Simulation summary

crystal; symmetry; case; expt.; functional; atomic volume [Å3/atom]
AlGa2N3; #119; -1.5% biaxial strain in the (110) plane; -; DFT (LDA); 10.9
CaF2; Fm-3m; -; volume 13.50 Å³/atom (100 K, diffraction); r2SCAN+D4; 13.3
Sr5OSe4; #139; at 1 GPa; -; hybrid DFT (HSE06); 27.9
Heusler GaMnCo2; -; -; -; PET-OMat-S (machine-learned potential); 11.5
Al3Ga2As3Sb2; #44; +1.5% biaxial strain in the (001) plane; -; DFT (r2SCAN); 25.7
zinc blende cadmium sulfide; -; -; volume 24.81 Å³/atom (diffraction); AFQMC; 24.9
eta-AuSn4; Ccce; -; AuSn4 (Aea2): volume 24.84 Å³/atom (diffraction); hybrid DFT (HSE06); 25.4
Co4MoTi5; #123; -0.75% biaxial strain in the (110) plane; -; EAM (force field); 14.6
Li2AuZr; #25; -; -; DFT-PBEsol; 17.8
Ba2Ag5LaSe5S; Cm; -; -; BEEF-vdW; 27.4
MoTa2NbB4; #38; -; -; r2SCAN+D3(BJ); 10.9
TaTi3C2N2; P4/mmm; -; -; DFT-PBEsol; 9.9
CrB-type yttrium monosilicide; -; -; -; hybrid DFT (HSE06); 21.5
TcLiF6; #225; -; -; rSCAN; 14.1
AlIn2ScN4; #65; -1% uniaxial strain along [001]; -; DFT-PBEsol; 11.2
ZnHgMg2Se4; #25; -; -; DFT (r2SCAN); 26.1